[HSE06] NbW2C2 (space group R-3m): cell volume per atom = 11.8 Å^3/atom
[PET-OMAD-S (machine-learned potential)] tetragonal TiMo2Ru3 (space group P4/mmm): cell volume per atom = 14.3 Å^3/atom
[HISS] tetragonal Mg2PbSiSb4 (space group I-4): cell volume per atom = 32.6 Å^3/atom
[LDA] trigonal Sn2In2STe4 (space group P-3m1): cell volume per atom = 28.5 Å^3/atom
[HSE06] tetragonal Hg2SnGeSb4 (space group I-4): cell volume per atom = 33.1 Å^3/atom
[LDA] monoclinic Sb3AlNAs3 (space group Cm), biaxially strained by +3% in the (001) plane: cell volume per atom = 24.5 Å^3/atom
[r²SCAN] orthorhombic BeHgCdTe3 (space group Imm2): cell volume per atom = 30.7 Å^3/atom
[MACE-MPA-0 (machine-learned potential)] L12 Pt3Sn, biaxially strained by +1% in the (111) plane: cell volume per atom = 16.8 Å^3/atom; vs lab value: unstrained Pt3Sn (Pm-3m): volume 16.00 Å³/atom (diffraction)
[r²SCAN] tetragonal Al3As2Sb (space group I-4m2), biaxially strained by +2.25% in the (110) plane: cell volume per atom = 25.5 Å^3/atom
[PET-OMat-S (machine-learned potential)] monoclinic SiSn (space group Cm), P = 6 GPa: cell volume per atom = 25.1 Å^3/atom
[PET-OMat-S (machine-learned potential)] CdZn5S6 (space group P-4m2): cell volume per atom = 21.1 Å^3/atom
[HSE12] rhombohedral KRhSe2 (space group R3m), biaxially strained by +1.5% in the (0001) plane: cell volume per atom = 23.2 Å^3/atom
[r2SCAN+SOC] orthorhombic TiRh (space group Cmcm): cell volume per atom = 14.7 Å^3/atom; vs lab value: TiRh (P4/mmm): volume 14.95 Å³/atom (diffraction)
[PBEsol] hexagonal Ru5Ni (space group P-6m2): cell volume per atom = 12.9 Å^3/atom
[PBEsol] ScV2Ga4 (space group I4/mmm): cell volume per atom = 15.0 Å^3/atom
[r²SCAN] monoclinic Cu2In2S3Te (space group C2): cell volume per atom = 23.2 Å^3/atom
[r²SCAN] hexagonal TiIr3 (space group P63/mmc): cell volume per atom = 14.3 Å^3/atom; vs lab value: TiIr3 (Pm-3m): volume 14.21 Å³/atom (diffraction)
[r²SCAN] trigonal Ni2Sn3 (space group P-3m1): cell volume per atom = 18.9 Å^3/atom
[PBEsol] tetragonal Al2GeSe (space group I-42d), biaxially strained by +1% in the (001) plane: cell volume per atom = 23.9 Å^3/atom
[HSE06] tetragonal Ta3IrNi2 (space group P4/mmm): cell volume per atom = 14.7 Å^3/atom
[r²SCAN] orthorhombic zinc metagermanate (ZnGeO3) (space group Amm2), +1% axial strain in the [010] direction: cell volume per atom = 14.3 Å^3/atom
[HSE06] trigonal BaCaAg2As2 (space group P-3m1), biaxially strained by +2% in the (11-20) plane: cell volume per atom = 25.7 Å^3/atom
[EAM (force field)] gold (Au), +2% axial strain in the [110] direction: cell volume per atom = 18.0 Å^3/atom; vs lab value: unstrained Au (Fm-3m): volume 16.88 Å³/atom (293 K, diffraction)
[r²SCAN] rhombohedral LaGaO3 (space group R-3c): cell volume per atom = 11.8 Å^3/atom; vs lab value: volume 11.91 Å³/atom (diffraction)